First-principles data

r2SCAN+D3(BJ) predicts that YTeO in No. 64 has a mean atomic volume of 20.5 Å³/atom.
WC gives V5Al in No. 65 (at 10 GPa) an average DOS within approximately ±0.2 eV of the Fermi level of 0.981 states/eV per atom.
r²SCAN predicts that NbRu3Si2 in No. 123 has an average DOS within approximately ±0.4 eV of the Fermi level of 0.521 states/eV per atom and a maximum phonon frequency at Γ (simulation cell) of 421.4 cm^-1.
r²SCAN predicts that ScAgSn in No. 187 has a mean atomic volume of 20.9 Å³/atom. When ScAgSn (P-62m) is measured, the volume is 20.94 Å³/atom (293 K, diffraction).